P$_2$PtS$_6$ (C2) | r2SCAN+rVV10 | volume: 20.7 Å³/atom
PRhSb (P2$_1$/c) | r2SCAN | volume: 18.5 Å³/atom
γ-lithium iron(III) oxide (I4$_1$/amd) | r2SCAN+U | volume: 8.9 Å³/atom
AuTe2I (Pmma) | r2SCAN+rVV10 | volume: 31.0 Å³/atom [observed: volume 30.24 Å³/atom (diffraction)]
Ba(BrO3)2·H2O (C2/c) | r2SCAN | volume: 14.4 Å³/atom
Ba5Y8Mn4O21 (I4/m) | r2SCAN+U | volume: 14.6 Å³/atom
K$_3$O$_4$Pt$_2$ (Cmcm) | r2SCAN | volume: 18.0 Å³/atom [observed: volume 18.21 Å³/atom (diffraction)]
melilite-type Be$_2$GeO$_7$Pr$_2$ | r2SCAN | volume: 11.9 Å³/atom [observed: volume 11.87 Å³/atom (diffraction)]